Simulation summary

At the r²SCAN+rVV10 level, InP (No. 136) shows a volume of 26.8 Å³/atom. Measurements on InP (F-43m) find a volume of 25.03 Å³/atom (diffraction).
According to r²SCAN, low quartz (SiO2) has an energy of formation of -3.02 eV/atom. As measured, it has a formation enthalpy of -3.1471 eV/atom (alpha quartz).
According to r²SCAN, Mo6C5 (No. 194) has an energy of formation of -0.10 eV/atom.
At the HSE06 level, AgSbSe2 (No. 62) shows a calculated band gap of 1.54 eV. Experiment gives AgSbSe2 (Fm-3m) a band gap of 0.58 eV (298 K).
At the r²SCAN+rVV10 level, a (010) slab of Al4MgAs4Te (No. 29) shows a surface energy of 0.41 J/m2.
At the r²SCAN+rVV10 level, MgTlLiKSbSe4 (No. 160) shows a net moment of 0.00 μB/atom.
According to r²SCAN+rVV10, W17TiEuS35 (No. 156) (remark: the magnetic order is undecided) has a net moment of 0.13 μB/atom.
At the r²SCAN level, Sn2HgLaP2 (No. 164) shows a density of 6.63 g/cm³, an energy above competing phases of 158 meV/atom, a cohesive energy of 3.43 eV/atom and a states at Fermi level of 0.50 per eV per atom.
At the r²SCAN+D4 level, Ti15S28 (No. 149) shows a net moment of 0.00 μB/atom.
According to PBEsol, the (210) surface of Hf4CuAu3 (Pmm2) has a surface energy of 1.90 J/m2.
At the r²SCAN level, HfW2O6 (P21/c) shows a net moment of 0.00 μB/atom.
At the PBEsol level, Ga3NiYCa (No. 119) shows a volume of 19.9 Å³/atom.
According to r²SCAN, BaLaAlTiO6 (Pmmm) has a shear modulus of 118 GPa and a Young's modulus of 294 GPa.
According to r²SCAN, RhYGe2 (No. 63) has a volume of 19.1 Å³/atom.
According to r²SCANh, Ag10RuP4O16F (No. 5) (remark: the magnetic order is undecided) has a net moment of 0.09 μB/atom.
According to r²SCAN, NbHf3RbN5 (No. 160) has a bulk modulus of 181 GPa.
At the r²SCAN level, the (021) surface of YHf2WRe5 (Cmcm) shows a surface energy of 2.91 J/m2.
At the LDA level, the (101) surface of Sr2Pt5B2 (P4/mmm) shows a surface energy of 1.23 J/m2.
According to r²SCAN+rVV10, HfPbS3 (No. 62) has a density of 7.02 g/cm³, an energy above competing phases of 38 meV/atom and a cohesive energy of 5.14 eV/atom. Experimentally, it has a density of 6.84 g/cm³ (orthorhombic, X-ray density).
At the HSE06+D3 level, Rb2LiAlAs2 (Pmmn) shows an energy of formation of -0.60 eV/atom.
According to r²SCANh, Nb5Ga23BePO48 (No. 8) has a density of 5.54 g/cm³ and an energy above competing phases of 54 meV/atom.
According to r²SCAN, a (10-11) slab of ordered Ta0.8Nb0.2Re (No. 166) has a surface energy of 3.75 J/m2.
At the r²SCAN+rVV10 level, (CH4)(S8)2 (P-4) shows a net moment of 0.00 μB/atom.
At the HSE06 level, IrAl16Ga7In8O48 (No. 1) shows a calculated band gap of 2.17 eV.